How well do first-principles methods describe Rb2Au3 (Immm)?

Volume: measured: 28.51 Å³/atom (diffraction) | calculated: r²SCAN+rVV10 28.29 Å³/atom; r2SCAN 29.16 Å³/atom; PBE 30.5 Å³/atom